DFT-PBEsol predicts that AuAg2Sn in P-6m2 (remark: doubtful) has a resistivity ρ at 300 K of 10 micro-ohm cm.

SevenNet-l3i5 (machine-learned potential) predicts that Ti3VCN3 in P4mm has a minimum optical phonon frequency ω_min at the Γ point (imaginary modes negative) of 146.0 1/cm.

DFT (LDA) gives NbRu2Ir in P4/mmm an electronic density of states near the Fermi level (within about 0.2 eV) of 0.891 states/eV per atom and an average band velocity magnitude at E_F of 4.954 10⁵ m/s.

DFT-PBEsol gives PtAgCu2 in I-4m2 (remark: without LO-TO splitting) an ω_max(Γ) of 217 1/cm.

DFT (LDA) gives Zn2SSe in P-4m2 a computed E_g (direct) of 1.585 eV.

Experiment gives unstrained SrF2 (fluorite, Fm-3m) a density of 4.24 g/cm³. DFT-PBEsol gives cubic strontium fluoride in Fm-3m (-2.4% isotropic strain within the (001) plane) a ρ_calc of 4.480 g/cm³, an average nearest-neighbor distance of 2.474 angstrom, a minimum first-shell coordination distance d_min of Sr of 2.474 angstrom, a longest Sr–X distance (X = first-shell neighbor) of 2.474 angstrom and an ε_zz (z normal to the (001) plane) of 1.906 %.

DFT (LDA) predicts that ScRh3B in Pm-3m has an electronic density of states near the Fermi level (within about 0.2 eV) of 0.611 states/eV per atom.

r2SCAN+SOC predicts that NbMo3N4 in P-6m2 has an electronic density of states near the Fermi level (within about 0.2 eV) of 0.331 states/eV per atom.

DFT (r2SCAN) gives titanium monoselenide in P-6m2 (lattice fixed to that of TiS) an average nearest-neighbor distance of 2.477 angstrom and a mean Se-site bond distance (CN = 6) of 2.477 angstrom.

Measurements on NaAlSi (P4/nmm) find a volume of 21.03 Å³/atom (diffraction). PET-MAD-S 1.6 (machine-learned potential) predicts that NaAlSi in P4/nmm has a cell volume per atom of 21 Å3/atom.

Experiment gives GaAs (F-43m) a hole mass of 0.51 m_e (300 K). r2SCAN+rVV10 predicts that zinc-blende gallium arsenide in F-43m has a hole effective mass m_h* harmonically averaged over directions of 0.120 mₑ.

DFT (r2SCAN) gives TiWCo6 in P-6m2 a cell volume per atom of 11 Å3/atom.

DFT-PBEsol predicts that chalcopyrite copper gallium telluride (remark: without LO-TO splitting) has an ω_max(Γ) of 205 1/cm.

DFT (r2SCAN) gives AuCuIn2 in P-3m1 a K_0 of 85 GPa.

In experiments on unstrained LaTe (NaCl type, Fm-3m), the resistivity is 50 μΩ cm. DFT-PBEsol predicts that rock-salt lanthanum monotelluride (-4.5% isotropic strain within the (111) plane) (remark: doubtful) has a resistivity ρ at 300 K of 19 micro-ohm cm.

DFT-PBEsol predicts that rock-salt scandium antimonide in Fm-3m (under an applied pressure of 3 GPa) has a resistivity ρ at 300 K of 14 micro-ohm cm.

DFT-PBEsol predicts that CaSnN2 in R-3m (remark: doubtful: the gap is so narrow that the bands may be inverted) has an electron effective mass m* of 0.22 mₑ.

As measured, Pt (Fm-3m) has a plasma energy of 5.1 eV. DFT-PBE gives face-centered cubic platinum an electronic density of states near the Fermi level (within about 0.2 eV) of 1.893 states/eV per atom, an average band velocity magnitude at E_F of 4.093 10⁵ m/s, a polarization-averaged intraband plasma energy of 8.513 eV and an orientationally averaged ρλ figure of merit of 3.584 10⁻¹⁶ Ω m².

PET-OMAD-S (machine-learned potential) gives B2AlN3 in P3m1 a Hill shear modulus of 194.5 GPa, a Young's modulus (Voigt–Reuss–Hill average) of 474.5 GPa, an elastic tensor component C11 of 552.4 GPa, an elastic tensor component C12 of 161.6 GPa, an elastic tensor component C13 of 90.13 GPa and an elastic tensor component C33 of 762.6 GPa.

MACE-MPA-0 (machine-learned potential) gives HfTi3N4 in Cmmm a formation energy per atom of -1.8 eV/atom.

DFT (r2SCAN) gives MoP in P-6m2 (+1.6% uniaxial strain along [0001]) a resistivity ρ at 300 K of 12 micro-ohm cm.

SCAN gives NaNCO in R3m a hole effective mass m_h* harmonically averaged over directions of 2.282 mₑ.

DFT-PBEsol gives Mg2Ni3N in R-3m a K_0 of 143 GPa.

rigid-ion Morse (force field) predicts that MgZnO2 in P3m1 (uniaxially strained by +1.5% along [0001]) has an elastic strain energy of 0.627 meV per atom and a uniaxial stress (tension positive) of 1.201 GPa.

DFT (r2SCAN) predicts that alpha-KHF2 in I4/mcm (remark: doubtful) has a hole effective mass m_h* harmonically averaged over directions of 4.862 mₑ.

PET-OMat-S (machine-learned potential) predicts that AuAg2In in P-6m2 has a K_0 of 74 GPa.

mBJ gives B2AsSb in R3m (+1.5% uniaxial strain along [0001], other dimensions held) a hole effective mass m_h* harmonically averaged over directions of 0.247 mₑ.

In the lab, unstrained CaO (NaCl type, Fm-3m) shows a smallest direct gap of 6.88 eV (single crystal, 2 K, direct gap at X point). hybrid DFT (HSE06) predicts that B1 calcium oxide (+1.2% isotropic strain within the (001) plane) has a computed E_g (direct) of 5.658 eV.

PET-OMAD-S+D3(BJ) (machine-learned potential) gives AlBNAs in R3m (uniaxially strained by -2% along [0001]) an elastic strain energy of 4.836 meV per atom and a uniaxial stress (tension positive) of -6.554 GPa.

MACE-MPA-0 (machine-learned potential) predicts that TiAgIn2 in P3m1 (remark: without LO-TO splitting) has an ω_max(Γ) of 195 1/cm.

In the lab, CdSe (P63mc) at ambient pressure shows a volume of 28.05 Å³/atom (diffraction). DFT-PBEsol gives zinc-blende CdSe in F-43m (at 3 GPa) a cell volume per atom of 27 Å3/atom.

PET-OMAD-S (machine-learned potential) predicts that Na4HF3 in Pm-3m has a Hill shear modulus of 29.84 GPa, a Young's modulus (Voigt–Reuss–Hill average) of 71.12 GPa, a highest Γ-point phonon frequency of the simulation cell of 800.3 1/cm, an enthalpy of mixing ΔH_mix from the Fm-3m end members NaF and NaH of 0.416 meV per atom, a ν (Hill average) of 0.192 and a polycrystalline P-wave velocity of 5.662 km/s.